r2SCAN meta-GGA run on Au7 Pd5 [#12] finished: minimum distance between any two atoms = 2.797 Å
r2SCAN meta-GGA run on Nb1 Ni1 P2 [#194] finished: V/N = 14 A^3/atom [experiment: Nb1 Ni1 P2 (Pnma): volume = 13.78 Å³/atom (diffraction)]
r2SCAN meta-GGA run on Cd1 Pb2 Se1 Te2 [#164], As substitutional on Te (As_Te), 1 in every 8 substituted finished: substitution energy E_sub = 1.5 eV
r²SCAN+rVV10 run on antiperovskite MgCo₃C [#221], Pb substitutional on Mg (Pb_Mg), 1 in every 8 substituted (remark: doubtful) finished: DOS within ~0.4 eV of EF = 0.769 states/eV per atom, total spin moment ms of the cell = 22.18 μB
AM05 run on La8PdSn2 [C2/m] finished: DOS within ~0.4 eV of EF = 1.134 states/eV per atom
r2SCAN meta-GGA run on Pb1 S1 Se1 Sn1 [#8] finished: electron band mass = 0.15 m_0
PET-OMat-S (machine-learned potential) run on Ba2Zn2O2SeTe [P3m1], As substituting for Se, 1 in 4 finished: substitution energy E_sub = 1.4 eV
HISS run on Sr1 Y3 Zn4 [#123], La substitutional on Sr (La_Sr), 1 in every 4 substituted finished: DOS within ~0.4 eV of EF = 0.579 states/eV per atom
DFT (PBEsol) run on La2Au6Al [P-3m1] (remark: without LO-TO splitting) finished: highest optical phonon frequency at Γ = 285 1/cm
BEEF-vdW run on CdZnTe2 [P1], neutral Cd vacancy (site 4 of 4), 32-atom cell finished: theoretical largest gap near EF = 0.971 eV, theoretical ε(lowest unoccupied) − ε(highest occupied) = 0.000 eV
HSEsol run on Y2InGaAl4 [P4/mmm] finished: DOS within ~0.4 eV of EF = 0.281 states/eV per atom, energy relative to the composition-weighted average of YGaAl₂ and YInAl₂ in their P4/mmm forms = 2.375 meV per atom
PBEsol+U+SOC run on PuOCl [P4/nmm], (100) surface, 9.8 Å film (remark: doubtful: differences from other cells or methods may come from unequal k-meshes, smearings or other settings) finished: maximum local spin moment = 4.737 μB, maximum on-site orbital magnetic moment (absolute value) = 3.933 μB
HISS run on Hg2 S3 Zn1(100) surface [#36], 12.1 Å thick layer finished: theoretical smallest direct gap = 2.353 eV
r2SCAN meta-GGA run on Fe1 K2 O6 Ru1 [#166] finished: DOS within ~0.4 eV of EF = 0.410 states/eV per atom, DOS spin polarization near EF = 7.62 %, maximum local spin moment = 3.503 μB
AM05 run on Ba1 Bi1 Cu1 Te3 [#2], neutral Cu on the Bi site (Cu_Bi), 36-atom cell, chemical potentials of the pure elements (remark: doubtful: it includes the strain energy of another functional's geometry) finished: formation energy E_f = 1.4 eV
r²SCAN+SOC run on C3 Cu2 S3 [#2], Mg substitutional on S (Mg_S) (site 1 of 3), 1 in every 12 substituted (remark: doubtful: it includes the strain energy of another functional's geometry) finished: substitution energy E_sub = 0.9 eV
BEEF-vdW run on LuCuAl [P-62m] (remark: doubtful) finished: DOS within ~0.2 eV of EF = 0.455 states/eV per atom
r2SCAN meta-GGA run on Cd1 Hg3 S2 Se1 Te1 [#44] finished: E_f = -0.3 eV/atom
WC run on SnGe5S4Se8, sheet (remark: doubtful: it includes the strain energy of another functional's geometry) finished: mixing enthalpy ΔH_mix with respect to Sn₃S₂Se₄ and Ge₃S₂Se₄ in the same 2D structure = 6.481 meV per atom
r2SCAN meta-GGA run on Co7 Cr1 [#225], neutral Cr on the Co site (Cr_Co) (next to 10 Co and 2 Cr), supercell size: 32 atoms (remark: doubtful) finished: DOS within ~0.4 eV of EF = 0.885 states/eV per atom, DOS spin polarization near EF = -12.46 %, total spin moment ms of the cell = 53.43 μB, maximum local spin moment = 2.442 μB
PBEsol+D3(BJ) run on Ba2 Lu1 O6 Sb1 [#225], neutral Sb vacancy (V_Sb), 40-atom cell, chemical potentials of the pure elements (remark: doubtful: it includes the strain energy of another functional's geometry) finished: formation energy E_f = 13.7 eV
rev-vdW-DF2 run on Nb2 S8 Sn1 Ti1 [#5] finished: DOS within ~0.4 eV of EF = 0.432 states/eV per atom
r²SCAN+D3(BJ)+SOC run on Hf2Pt2Se5Te3 [Pm], neutral F interstitial, 24-atom cell finished: DOS within ~0.4 eV of EF = 0.198 states/eV per atom
HSEsol+SOC run on In2 Ir2 La1(100) surface [#139], 4.3 Å thick layer finished: electron work function = 3.8 eV
HSE06 hybrid DFT run on Ag10Au2AlSn3 [Pmm2], far pair (remark: doubtful) finished: DOS within ~0.4 eV of EF = 0.232 states/eV per atom
MS0 run on PdNi2Al3 [P4/mmm], (101) surface, 11.1 Å film finished: electron work function = 4.4 eV
r2SCAN meta-GGA run on ThSi2-type YSi2 [I41/amd], Sn substituting for Y, 1 in 10 finished: DOS within ~0.4 eV of EF = 0.423 states/eV per atom
r2SCAN meta-GGA run on Ag6 Co2 Ti5 Zr3 [#107] finished: DOS within ~0.4 eV of EF = 0.882 states/eV per atom, maximum local spin moment = 1.461 μB
r²SCAN+D3(BJ) run on As1 Bi1 Cs2 Sr2 [#99], Sn substitutional on Bi (Sn_Bi), 1 in every 4 substituted finished: total spin moment ms of the cell = 1 μB, maximum local spin moment = 0.435 μB
DFT-LDA run on Bi2Se2ClI [P3m1], Ge substituting for Bi (6-fold site), 1 in 8 (remark: doubtful: the moment doesn't fit the electron count, so bands are partly filled on this k-mesh) finished: theoretical largest gap near EF = 0.650 eV, theoretical ε(lowest unoccupied) − ε(highest occupied) = 0.000 eV
HSE06 hybrid DFT run on Ag5 Pd1 [#65], Au substitutional on Pd (Au_Pd), 1 in every 6 substituted (remark: doubtful) finished: substitution energy E_sub = 0.3 eV
DFT-LDA run on Cs3 F6 Ir1 [#12], neutral O at an interstitial site (Oᵢ), supercell size: 30 atoms finished: total spin moment ms of the cell = 1.988 μB